First-principles data

We ran HSE06 on a neutral Ni vacancy in Ni2B (Fm-3m) (24-atom cell, B-rich) (remark: doubtful: it includes the strain energy of another functional's geometry) and found that its defect formation energy is 1.4 eV.
We ran TM on Sc2BiSbO8(010) (Cmmm, no. 65) (10.4 Å thick film) and found that its calculated smallest direct gap is 0.740 eV.
When the V_Mo^0 defect (next to 6 N) in Ta2Mo2CN3 (P3m1, no. 156) (32-atom cell, chemical potentials of the pure elements) is calculated with r2SCAN, the defect formation energy is 1.4 eV.
We ran optPBE-vdW on the V_Sc^0 defect in MgYSc2Cu4 (R-3m, no. 166) (32-atom cell, chemical potentials of the pure elements) (remark: doubtful: it includes the strain energy of another functional's geometry) and found that its defect formation energy is 1.7 eV.
When Ra2SrPtO6(110) (Fm-3m, no. 225) (9.1 Å thick film) is calculated with PBEsol, the work function is 4.6 eV.
We ran HSE06 on Sc2Ru3In(100) (Cmmm, no. 65) (8.8 Å thick film) and found that its density of states within about 0.2 eV of the Fermi level is 0.507 states/eV per atom.
We ran HSE06 on MnTiF6(001) (Fm-3m, no. 225) (7.9 Å thick film) and found that its ionization potential is 8.8 eV.
When the V_Ti^0 defect (site 1 of 2) in Zr2Ti2CrN5 (R3m, no. 160) (40-atom host supercell) is calculated with r2SCAN, the density of states within about 0.4 eV of the Fermi level is 0.294 states/eV per atom, the spin polarisation near the Fermi level is -5.45 %, the net spin moment of the cell is 10.44 μB and the largest spin moment on one atom is 2.496 μB.
When the B_i^0 defect in YPd2Sb (P6_3/mmc, no. 194) (32-atom cell, chemical potentials of the pure elements) is calculated with r2SCAN+SOC (remark: doubtful), the defect formation energy is 1.6 eV.
We ran r2SCAN on WMn2Si(110) (Fm-3m, no. 225) (10.1 Å thick film) (remark: doubtful: it includes the strain energy of another functional's geometry) and found that its surface energy is 2.6 J/m².
When the In_Sr^0 defect in Sr2Pt4Zn3In (P-4m2, no. 115) (30-atom cell, chemical potentials of the pure elements) is calculated with MACE-MPA-0 (machine-learned potential), the defect formation energy is 2.1 eV.
When Sr6Au9Ag3Al11Cd (P2) is calculated with HSE06, the density of states within about 0.4 eV of the Fermi level is 0.399 states/eV per atom.
When LaYO3 (R-3, no. 148) is calculated with PBEsol, the volume is 16 Å³ per atom.
When WCr(001) (Imma, no. 74) (17.0 Å thick film) is calculated with BLYP, the work function is 4.1 eV.
We ran optB88-vdW on ScAuAg(100) (P4/nmm, no. 129) (3.5 Å thick film) (remark: doubtful: it includes the strain energy of another functional's geometry) and found that its surface energy is 1.5 J/m².
We ran PBEsol on Ti2Bi(100) (I4/mmm, no. 139) (4.1 Å thick film) and found that its calculated band gap is 0.0 eV.
We ran r2SCAN+D3(BJ) on PbMnBr4 (P2/m, no. 10) and found that its net moment is 0.8 μB per atom.
We ran SCAN+rVV10 on ZrSiO4 (I41/amd) and found that its energy of formation is -3.6 eV per atom. When it is measured, the formation enthalpy is -2033.4 kJ/mol (zircon, 298 K).
We ran r2SCAN on the Sn_Zn defect (site 1 of 3) in Ca2Zn4InGa3 (C222, no. 21) (1 out of 12) and found that its lattice constant a is 5.985 Å, its lattice constant b is 6.005 Å, its lattice constant c is 11.15 Å, its mean distance from the doped site to its 4 nearest neighbours is 2.717 Å and its change in volume per atom is 1.860 %.
When the V_Se^0 defect (site 2 of 7) in In7GaSe7S (Pm, no. 6) (32-atom cell, chemical potentials of the pure elements) is calculated with rVV10, the defect formation energy is 2.1 eV.
When La2Ni3Si2 (C2/m, no. 12) is calculated with r2SCAN+rVV10, the density of states within about 0.2 eV of the Fermi level is 0.683 states/eV per atom.
We ran PBEsol on AgAl2In3Se8 (P-4, no. 81) and found that its mean electron mass is 0.12 electron masses.
When the V_Li^0 defect (4-fold site) in K2Li3I5 (C2/m, no. 12) (30-atom host supercell) is calculated with r2SCAN, the calculated widest gap near the Fermi level is 4.653 eV and the calculated gap between filled and empty levels is 0.000 eV.
We ran HSE06 on a (010) thin film of MgIn3Sn2 (~14 Å thick, indexed on the ordered crystal's axes, outermost Sn replaced by Ga) (remark: doubtful) and found that its density of states within about 0.2 eV of the Fermi level is 0.428 states/eV per atom.
When Zr substituting for Hf in Hf2PdCu (P4/mmm) (1 in 16) is calculated with r2SCAN, the lattice constant a is 3.271 Å, the lattice constant c is 6.503 Å, the mean distance from the doped site to its 14 nearest neighbours is 3.048 Å and the change in volume per atom is 0.213 %.
We ran HSE06 on Pb substituting for Sn in Cu2HgSnS4 (I-42m) (1 in 4) and found that its calculated widest gap near the Fermi level is 0.382 eV and its calculated gap between filled and empty levels is 0.382 eV. Measurements on undoped Cu2HgSnS4 (I-42m) find a band gap of 0.83 eV (powder, UV/Vis/NIR diffuse reflectance).
When Ga2SnTe(110) (I-42d, no. 122) (8.7 Å thick film) is calculated with r2SCAN, the calculated band gap is 0.6 eV.
When Sc3Ru2Ir (P-3m1, no. 164) is calculated with PET-OMat-S (machine-learned potential), the bulk modulus is 150 GPa.
When a neutral Ge vacancy (site 3 of 4) in Hf5Ti5Ge6 (Amm2) (32-atom cell) is calculated with r2SCAN, the density of states within about 0.4 eV of the Fermi level is 0.667 states/eV per atom.
When Ba2CaB2S6 (C2/m, no. 12) is calculated with PBEsol, the lowest optical phonon at the zone centre (negative if imaginary) is 54.69 cm⁻¹.
We ran MACE-MPA-0 (machine-learned potential) on HfZr2C3(10-10) (P-3m1, no. 164) (5.7 Å thick film) and found that its surface energy is 3.4 J/m².
We ran HISS on Ge substituting for Ta in Ta2Co (I4/mcm) (1 in 16) and found that its density of states within about 0.4 eV of the Fermi level is 0.568 states/eV per atom.